Calculated properties

PET-OMat-S (machine-learned potential) gives alpha-bismuth iron oxide (-3% biaxial strain in the (10-10) plane, other dimensions held) (remark: not the ground state) a strain energy per atom of 18.26 meV atom⁻¹ and a mean in-plane stress σ_∥ (positive = tensile) of -8.168 GPa.
LDA gives Hg2Ga2Se3Te (space group P3m1) a density of states within about 0.2 eV of the Fermi energy of 0.480 states/eV per atom.
LDA predicts that ordered Sn0.25Si0.25Ge0.5 (space group P-4m2) (-3% uniaxial strain along [100]) has a frequency of the lowest Γ-point optical mode (negative values denote imaginary frequencies) of 61.23 cm-1.
PBE gives ZrBi (space group P63/mmc) a density of states within about 0.2 eV of the Fermi energy of 0.468 states/eV per atom.
PBEsol predicts that Mg2PCl (space group R3m) has a frequency of the lowest Γ-point optical mode (negative values denote imaginary frequencies) of 67.63 cm-1.
PBEsol gives hcp zirconium a unit-cell parameter a of 3.182 angstrom, a length of lattice vector c of 5.125 angstrom, a density of 6.741 g/cm³ and an average nearest-neighbor distance of 3.153 angstrom. In the lab, it shows a = 3.23, c = 5.133 Å (hcp, 298 K) and a density of 6500 kg/m³ (343 K).
PET-OMAD-S (machine-learned potential) predicts that La4AgAlSn2 (space group C2/m) (remark: without LO-TO splitting) has an ω_max(Γ) of 229 cm-1.
PBEsol gives Ta6PtAl (space group Pm-3) a density of 15.97 g/cm³, an average nearest-neighbor distance of 2.640 angstrom, a unit-cell parameter a of 5.142 angstrom and an average distance from the Ta site to its 14 nearest neighbors of 2.988 angstrom.
revPBE predicts that lonsdaleite elemental silicon (-0.75% biaxial strain in the (0001) plane) has a frequency of the lowest Γ-point optical mode (negative values denote imaginary frequencies) of 108.3 cm-1.
SevenNet-l3i5+D3(BJ) (machine-learned potential) predicts that AgBiO2 (space group P4mm) has a C11 of 59.80 GPa, a C12 of 94.68 GPa, a C13 of 35.67 GPa, a C33 of 40.68 GPa and a C44 of 14.26 GPa.
GFN1-xTB (tight binding) gives SnSi11 (space group C222) (-1.5% biaxial strain in the (001) plane) a density of states within about 0.4 eV of the Fermi energy of 0.502 states/eV per atom, a strain energy per atom of 6.309 meV atom⁻¹ and a mean in-plane stress σ_∥ (positive = tensile) of -3.945 GPa.
LDA gives Cu2InSb (space group Pmma) a calculated band gap of 0.0 eV.
GLLB-SC gives cubic barium metastannate (space group Pm-3m) (-1% uniaxial strain along [001]) (remark: doubtful) a hole effective mass m_h* harmonically averaged over directions of 1.202 m0.
PBEsol predicts that Sn6PbSi3 (space group Cm) (-3% uniaxial strain along [100]) has a density of states within about 0.2 eV of the Fermi energy of 0.050 states/eV per atom, a strain energy per atom of 6.988 meV atom⁻¹ and a uniaxial stress (+ tensile, − compressive) of -2.460 GPa.
optB88-vdW gives ScBiSe2Te (space group R3m) an atomic volume of 29 A^3/atom.
RPBE predicts that K2CuBiBr6 (space group Fm-3m) (at 2 GPa) (remark: without LO-TO splitting) has an ω_max(Γ) of 191 cm-1.
PBE predicts that LiBaTiH6 (space group F-43m) has a density of states within about 0.2 eV of the Fermi energy of 0.704 states/eV per atom, a spin polarisation in the vicinity of the Fermi level of 100 % and a maximum site-projected spin moment of 0.546 μB.
rigid-ion Morse (force field) gives tetragonal perovskite barium metatitanate (+0.5% uniaxial strain along [001]) (remark: doubtful) an atomic volume of 13 A^3/atom. When unstrained BaTiO3 (P4mm) is measured, the volume is 12.81 Å³/atom (298 K, diffraction).
PBEsol gives Cr2Nb2C3Si (space group P3m1) (+1% biaxial strain in the (0001) plane) (remark: doubtful) a density of states within about 0.4 eV of the Fermi energy of 0.684 states/eV per atom, a spin polarisation in the vicinity of the Fermi level of 16.54 % and a maximum site-projected spin moment of 1.418 μB.
PBE gives H2Sb2HfO6 (space group P-3m1) an effective mass of electrons of 0.53 m0.
MACE-MPA-0+D3(BJ) (machine-learned potential) gives orthorhombic zinc monoantimonide a frequency of the lowest Γ-point optical mode (negative values denote imaginary frequencies) of 32.27 cm-1.
PBE predicts that calcium boride (CaB6) (space group Pm-3m) has an atomic volume of 10 A^3/atom. Experiment gives it a volume of 10.21 Å³/atom (diffraction).
vdW-DF gives ordered GaP0.25As0.5Sb0.25 (space group Pmm2) a formation energy of -0.3 eV atom⁻¹.
PBE predicts that B2 YZn (space group Pm-3m) (at 2 GPa) has an atomic volume of 22 A^3/atom. Experiment gives YZn (Pm-3m) at ambient pressure a volume of 22.56 Å³/atom (diffraction).